Calculated properties

At the r²SCAN level, VW2N3 (R32) (R32 order with 58% unlike pairs) shows an average DOS within approximately ±0.4 eV of the Fermi level of 0.476 states/eV per atom. According to r²SCAN, AgHgAsO3 (Cc) has a D_calc of 7.906 g/cm^3, a mean nearest-neighbor separation of 1.922 Å, a lattice parameter a of 5.537 Å, a unit-cell parameter b of 10.40 Å, a c of 6.585 Å and a β (conventional cell) of 107.1 deg. According to GFN1-xTB (tight binding), cubic boron monoarsenide (+3.38% shear strain between [001] and [110]) has a lowest optical phonon frequency at Γ (imaginary shown as negative) of 686.6 1/cm. According to PBE+D3(BJ), W3MoSe6Te2 (P3m1) (-0.75% biaxial strain in the (0001) plane) has a m_e* of 0.51 m0. According to rev-vdW-DF2, Ge2SSe (P21/m) has a m_e* of 0.25 m0. According to PBE, cementite (Fe3C) (Pnma) has an average DOS within approximately ±0.4 eV of the Fermi level of 0.858 states/eV per atom, a spin polarization near the Fermi level of -19.65 % and a maximum local spin moment of 2.001 μ_B. At the MACE-MPA-0 (machine-learned potential) level, Hf2NSe (Pmm2) (remark: without LO-TO splitting) shows a highest optical phonon frequency at Γ of 355 1/cm. According to Vashishta (force field), beta-tridymite silicon(IV) oxide (P6_3/mmc) (-2.4% biaxial strain in the (0001) plane) has a strain energy E_s of 5.158 meV/atom and a half-trace of the in-plane stress tensor (compression negative) of -2.036 GPa. According to GFN1-xTB (tight binding), PbGe7 (P3m1) (+2.4% uniaxial strain along [1-100]) has a mean atomic volume of 26.4 Å3/atom. According to PBE, Ti8Si5Ge3 (C2/m) (-2% biaxial strain in the (100) plane) has a calculated band gap of 0.00 eV. According to r²SCAN, La2Co3 (Cmce) (+1% uniaxial strain along [100]) has a calculated band gap of 0.00 eV. According to r²SCAN, SnSiO4 (Cc) has a minimum first-shell distance around Si of 1.606 Å and a largest Si–ligand distance in the first coordination shell of 1.640 Å. According to PBE, PbCdSSe (P6_3mc) has a lowest optical phonon frequency at Γ (imaginary shown as negative) of 11.62 1/cm. Experiment gives MgSnN2 (alloy, Fm-3m) a band gap of 2.3 eV. According to HSEsol, magnesium tin nitride (R3m) has a calculated band gap of 0.54 eV. According to PBE+U, Mg2VAlO5 (Cc) has a magnetic moment of 0.22 μB per atom. At the PET-OMat-S+D3(BJ) (machine-learned potential) level, HgZnS2 (P3m1) (+1% uniaxial strain along [11-20]) shows a strain energy E_s of 0.398 meV/atom and a σ (uniaxial, tension positive) of 0.549 GPa. According to revPBE, Sc2PCl3 (P4/mmm) has a mean atomic volume of 23.5 Å3/atom. At the r2SCAN+rVV10 level, NiInCu (I4mm) (at 3 GPa) shows a calculated band gap of 0.00 eV. At the r²SCAN level, Cd3SSeTe (P3m1) (-1.5% biaxial strain in the (0001) plane) (remark: without LO-TO splitting) shows a highest optical phonon frequency at Γ of 272 1/cm. At the Stillinger-Weber (force field) level, Hg3S2Te (P3m1) shows a Hill-averaged shear modulus G_H of 17.57 GPa, an E_VRH of 47.69 GPa, an elastic stiffness c11 of 77.15 GPa, an elastic stiffness c12 of 43.34 GPa, an elastic stiffness c13 of 43.02 GPa and an elastic stiffness c33 of 90.27 GPa. In the lab, KBiO2 (C2/c) shows a volume of 18.92 Å³/atom (diffraction). According to PBE+D3(BJ), KBiO2 (P4mm) has a mean atomic volume of 17.6 Å3/atom. According to PBEsol, Fe2Co3Pt3 (P4mm) has a mean atomic volume of 12.5 Å3/atom. At the SCAN level, Hg3SeTe2 (P-3m1) (at 1 GPa) shows a calculated band gap of 0.00 eV. At the PBEsol level, CsMoO3 (Pm-3m) (on the lattice of CsMoF3) shows an average DOS within approximately ±0.2 eV of the Fermi level of 0.306 states/eV per atom and a maximum local spin moment of 0.000 μ_B. According to MACE-MPA-0 (machine-learned potential), MnCoNi6 (Pmm2) has a mean atomic volume of 11.2 Å3/atom. According to RPBE, a 2D form of germanium(II) sulfide (+1.5% biaxial strain in its plane) has an IP of 5.07 eV. According to PBEsol, TaIrNi (Pnma) has a lowest optical phonon frequency at Γ (imaginary shown as negative) of 65.84 1/cm. According to PBE+D3(BJ), Mo3ReS8 (P-6m2) (+2% biaxial strain in the (0001) plane, other dimensions held) has a magnetic moment of 0.04 μB per atom. According to PBE, Zr2Fe4InAs (R-3m) (on the lattice of Ti2Fe4InAs) has a mean nearest-neighbor separation of 2.485 Å and a mean distance between the zirconium site and the 14 closest atoms of 2.732 Å. At the HSE06@PBE level, H2SeO4 (P212121) (+0.5% uniaxial strain along [010]) shows a calculated direct band gap of 5.726 eV. According to rev-vdW-DF2, In2GaBAs4 (I-4) has a mean atomic volume of 23.4 Å3/atom. At the LDA level, Cr2PGe (P-6m2) (remark: doubtful: it includes the strain energy of another functional's geometry) shows a formation energy per atom of -0.29 eV per atom.